Simulation summary

r2SCAN+D3(BJ) gives Bi₂Sn₂O₇ (space group C2/m) (external pressure of 12 GPa) a volume of 12.3 Å³ per atom.
r2SCAN gives Cu3Au-type NbIr₃ (+1.5% (001) biaxial strain) a lowest optical phonon at the zone centre (negative if imaginary) of 123.2 cm⁻¹.
PBEsol gives MgZn3S2Se2 (space group Fmm2) a volume of 21.6 Å³ per atom.
LDA gives VSn₂Se₆ (space group R-3) (remark: not the ground state; doubtful) an energy of formation of -0.42 eV per atom.
HSE06 gives Cs₂SbO₃F (space group I4mm) a calculated smallest direct gap of 2.868 eV.
BEEF-vdW gives HfCo2Ag (space group P4/mmm) a volume of 14.6 Å³ per atom.
r2SCAN predicts that Ta₂NbAsP₂ (space group Amm2) has a density of states within about 0.2 eV of the Fermi level of 0.160 states/eV per atom, a Drude plasma energy (mean over directions) of 2.080 eV and a resistivity times mean free path, ρλ (mean over directions) of 50.64 10⁻¹⁶ Ω m².
r2SCAN predicts that Ag₂CuBiO₄ (space group P1) has a density of states within about 0.2 eV of the Fermi level of 0.430 states/eV per atom.
PET-OMat-S (machine-learned potential) predicts that ZnIn₂Te₄ (space group I-4) has an energy of formation of -0.39 eV per atom.
LDA predicts that LiScAuTl (space group F-43m) has a volume of 17.4 Å³ per atom.
MACE-MPA-0 (machine-learned potential) predicts that Ba₂Zn₄Bi₃P (space group C222) (remark: doubtful: it relaxed to a cell whose proportions differ from the given one's by over 8%) has a shear modulus (Hill average) of 10.91 GPa, a Young's modulus (Hill average) of 30.27 GPa, a highest zone-centre vibration of the computed cell of 175.3 cm⁻¹, an energy of mixing from BaZn2Bi2 and BaZn2P2 in the I4/mmm structure of 26.29 meV/atom, a Poisson's ratio (Hill average) of 0.387 and a longitudinal speed of sound in a polycrystal of 2.831 km/s.
PBEsol gives VWCN (space group Amm2) a resistivity at 300 K of 17.0 μΩ cm.
PBEsol+DMFT gives CaFe₂As₂ (space group P-3m1) (remark: not the ground state) a largest lasting moment of a d shell in the paramagnet of 2.259 μB and a largest instantaneous moment of a d shell of 2.591 μB.
SG4 gives BaPt (space group P63/mmc) an energy of formation of -0.66 eV per atom.
optB86b-vdW gives WMo₃Se₈ (space group P-6m2) an energy of formation of -0.65 eV per atom.
LDA gives Pt3Ni2Ag (space group P4/mmm) a net moment of 0.25 μB per atom.
When unstrained MnPd (P4/mmm) is measured, a = 2.877, c = 3.585 Å (diffraction). r2SCAN predicts that L10 MnPd (space group P4/mmm) (-0.5% biaxial strain in the (001) plane) has a lattice constant a of 2.877 Å, a lattice constant c of 3.582 Å, a density of 9.036 g/cm³, a mean distance to the nearest neighbour of 2.711 Å, a shortest distance from Pd to its first shell of neighbours of 2.711 Å and a longest distance from Pd to its first shell of neighbours of 2.877 Å.
rev-vdW-DF2 predicts that InAlSSe (space group Pm) has a volume of 26.0 Å³ per atom.
Measurements on Mg3BN3 (P63/mmc) find a volume of 12.46 Å³/atom (diffraction). HSE06 gives hexagonal Mg₃BN₃ a volume of 12.4 Å³ per atom.
PBEsol predicts that InGa3Al2P6 (space group Pmm2) has a longitudinal speed of sound in a polycrystal of 6.223 km/s, a transverse speed of sound in a polycrystal of 3.532 km/s and an elastic Debye temperature of 423.5 K.
GFN1-xTB (tight binding) predicts that Ga₆P₂As₃Sb (space group P-4m2) ((001) biaxial strain, ε∥ = +3%, ε⊥ = 0) has an energy relative to the unstrained cell of 17.04 meV/atom and a mean in-plane stress, positive in tension of 3.495 GPa.
HLE16 predicts that MgCd₃O₄ (space group P-43m) has a calculated band gap of 2.20 eV.
r2SCAN predicts that Hg₂ZnSeTe₂ (space group Imm2) (external pressure of 3 GPa) (remark: doubtful: the gap is so narrow that the bands may be crossed or inverted) has a calculated band gap of 0.06 eV.
LDA predicts that Mg2LaAs2 (space group P-3m1) has a density of states within about 0.2 eV of the Fermi level of 0.371 states/eV per atom.
MACE-MPA-0 (machine-learned potential) gives Li3GaP2O8 (space group C2/m) (remark: without LO-TO splitting) a top optical phonon of 1101 cm⁻¹.
LDA gives CoAlSi (space group P2₁/m) a volume of 13.0 Å³ per atom.
HISS gives CaMgIn₂I₆ (space group Pm) a calculated band gap of 3.22 eV.
r2SCAN gives ScNbO₄ (space group Pnc2) (with the lattice vectors of AlNbO₄) a mean distance to the nearest neighbour of 1.889 Å and a mean distance from the Sc site to its 6 nearest neighbours of 2.041 Å.
PBEsol gives HfTi₂InB (space group P4/mmm) a density of states within about 0.2 eV of the Fermi level of 0.675 states/eV per atom, a shear modulus (Hill average) of 95.89 GPa, a Young's modulus (Hill average) of 232.1 GPa, an elastic constant C11 of 295.5 GPa, an elastic constant C12 of 58.83 GPa and an elastic constant C13 of 43.06 GPa.
LMBJ predicts that BiInS₂ (space group R3m) has a hole mass (harmonic mean over directions) of 0.236 m_e.
HSE06+D3 predicts that InGa₃Te₃Se (space group P3m1) (+1.5% (0001) biaxial strain) (remark: without LO-TO splitting) has a top optical phonon of 285 cm⁻¹.
In the lab, unstrained LiNbO3 (R3c) shows a band gap of 3.97 eV (optical absorption edge). r2SCAN predicts that ferroelectric LiNbO₃ (space group R3c) (+1% (0001) biaxial strain) has a calculated band gap of 3.99 eV.